DFT results

Within HISS, perovskite CrInO3(100) surface (10.7 Å thick) (remark: not the ground state) is found to have a magnetic moment of 0.60 μ_B/atom.
A tantalum atom occupying a molybdenum lattice site (Ta(Mo)) in MoScMgO4 in Imma (x_Ta = 12.5%) was studied in PBEsol (remark: doubtful: the cells may differ in a second way, such as a distortion that only some of them made, so their differences needn't come from the stated change), where its near-Fermi-level density of states (DOS, window half-width ≈ 0.4 eV) equals 0.343 states/eV per atom.
Within r2SCANh, a tungsten atom occupying a silicon lattice site (W(Si)) in chalcopyrite MgSiP2 (substitution level 1/10) is found to have a calculated widest gap in the density of states around EF of 1.057 eV and a calculated energy of the lowest unoccupied state relative to the highest occupied state of 0.881 eV. Measurements on undoped MgSiP2 (chalcopyrite, I-42d) find a band gap of 2.34 eV (UV-vis-NIR transmittance).
GeSi5(010) surface in P21/m (d_slab = 3.9 Å, hydrogen termination) was studied in r2SCAN, where its calculated min. direct gap equals 2.391 eV.
Al2PdFe(110) surface in P4/mmm (8.3 Å thick) was studied in PBEsol, where its ⟨dNN⟩ equals 2.490 angstrom, its geometric slab thickness excluding atomic radii equals 6.353 angstrom and its minimum interatomic distance equals 2.429 angstrom.
A neutral germanium-site vacancy (V(Ge)) in Sn2NiSrGe in I4mm (25-atom simulation cell, with respect to the elemental phases) was studied in PET-OMat-S (machine-learned potential), where its formation energy equals 1.23 eV.
Ca4PBr5 in C2/m was studied in MGGAC (remark: doubtful), where its orientationally averaged effective hole mass (harmonic average) equals 1.032 mₑ.
Zn substituting for Cu (site 2 of 3) in Pd4AuCu3 in P4/mmm (1 in 12) was studied in r2SCAN, where its near-Fermi-level density of states (DOS, window half-width ≈ 0.4 eV) equals 0.701 states/eV per atom.
A neutral boron-site vacancy (V(B)) in PdRh2MgB in P4/mmm (30-atom simulation cell, with respect to the elemental phases) was studied in PBEsol, where its formation energy equals 1.43 eV.
Within EAM (force field), the (0001) surface of Pt7Pd2 in P-31m (6.8 Å film) is found to have a surface energy per unit area of 2.41 J/m2.
Within HSE06, a germanium atom occupying an indium lattice site (Ge(In)) in Al5InSb6 in P3m1 (substitution level 1/4) (remark: doubtful) is found to have a calculated widest gap in the density of states around EF of 0.484 eV, a total magnetic moment per cell of 0.500 μB and a highest spin magnetic moment among all atomic sites of 0.079 μB.
Sr4Ga3Ge in Pmm2 was studied in HSE06, where its near-Fermi-level density of states (DOS, window half-width ≈ 0.4 eV) equals 0.501 states/eV per atom.
Ti substituting for V in TaVPd6 in P4/mmm (1 in 4) was studied in HSE06 (remark: doubtful: the average over energy may be far from the value at the Fermi level itself, and can even change the other way), where its spin polarisation of the electronic states near the Fermi level equals 54.29 %.
Within r2SCAN, GaY8Te4S3 in R-3m is found to have a lattice parameter a of 8.239 angstrom and a unit-cell parameter c of 21.05 angstrom.
A 2D form of GeO was studied in HSE06, where its conduction band minimum below the vacuum level equals 2.57 eV.
MgBa2SO6 in Fm-3m was studied in r2SCAN, where its lattice parameter a equals 7.811 angstrom, its ρ_calc equals 5.952 g/cm³, its ⟨dNN⟩ equals 1.976 angstrom and its minimum interatomic distance equals 1.718 angstrom.
BiSbTe3 in Pmn21 was studied in vdW-DF-cx, where its calculated min. direct gap equals 0.571 eV.
Within rev-vdW-DF2, W2Ta3 in I4/mmm is found to have a near-Fermi-level density of states (DOS, window half-width ≈ 0.4 eV) of 0.916 states/eV per atom.
A silicon atom occupying a molybdenum lattice site (Si(Mo)) in ε-MoO3 (substitution level 1/8) was studied in HSE06, where its calculated widest gap in the density of states around EF equals 2.274 eV, its calculated energy of the lowest unoccupied state relative to the highest occupied state equals 2.274 eV, its total magnetic moment per cell equals 2 μB and its highest spin magnetic moment among all atomic sites equals 1.100 μB. When undoped MoO3 (Pnma) is measured, the band gap is 2.8 eV (powder, diffuse reflectance).
S substituting for Cl (site 1 of 2) in FrAuCl3 in I4/mmm (1 in 24) was studied in r2SCAN, where its total magnetic moment per cell equals 1 μB and its highest spin magnetic moment among all atomic sites equals 0.535 μB.
Within r2SCAN, FeGa3Ba8Se4 in Cm is found to have a ρ_calc of 4.715 g/cm³, a ⟨dNN⟩ of 3.104 angstrom, a lattice parameter a of 9.562 angstrom, a lattice parameter b of 9.189 angstrom, a unit-cell parameter c of 13.68 angstrom and a β (conventional cell) of 100.1 °.
Within OFR2, Al on the Bi site in skippenite (Bi2Se2Te) in R-3m, No. 166 (1/14 substitution) (remark: doubtful: it includes the strain energy of another functional's geometry) is found to have a ΔE_sub of -0.57 eV.
Within PBEsol, a germanium atom occupying a copper lattice site (Ge(Cu)) in delafossite CuYO2 in R-3m (substitution level 1/7) (remark: doubtful: the result may have an error that comes from the set-up or the analysis) is found to have a highest spin magnetic moment among all atomic sites of 0.109 μB.
Within MGGAC, a (100)-oriented film of Au5Ni (~13 Å thick ({100} of the parent tetragonal lattice), outermost Au replaced by Ag) is found to have a vacuum work function of 4.33 eV.
Within vdW-DF3-opt1, CuHfGe2(100) surface in P4/nmm (5.6 Å thick) is found to have a calculated Eg of 0.00 eV. In the lab, bulk CuHfGe2 (P4/nmm) shows a band gap of 0 eV (a metal, no gap).
Al2PAs(100) surface in Pca21 (10.2 Å thick) was studied in r2SCAN, where its conduction band minimum below the vacuum level equals 4.10 eV.
Within rVV10, a 2D form of Sb6Se4Te5 in C2/m (1 monolayer) is found to have an electron effective mass of 0.11 mₑ.
Within rVV10, SnGeO3 in P21/c is found to have a calculated widest gap in the density of states around EF of 1.735 eV and a calculated energy of the lowest unoccupied state relative to the highest occupied state of 1.735 eV.
Pd6ScY3Mg2 in I4mm was studied in r2SCAN, where its calculated Eg equals 0.00 eV.
Within r2SCAN+SOC, a neutral Ir-on-Mo antisite in Ti4MoIr3 in I4/mmm (32-atom cell) is found to have a near-Fermi-level density of states (DOS, window half-width ≈ 0.4 eV) of 0.801 states/eV per atom.
Au substituting for Rh in HfRh2Ga in P4/mmm (1 in 16) was studied in HSE06, where its near-Fermi-level density of states (DOS, window half-width ≈ 0.4 eV) equals 0.377 states/eV per atom.
Within r2SCAN, a neutral platinum-site vacancy (V(Pt)) in PdPtSi2 in P21/m (32-atom simulation cell) is found to have an average outward displacement of the defect's nearest neighbors of -0.096 angstrom and a largest atomic shift in the host crystal of 0.229 angstrom.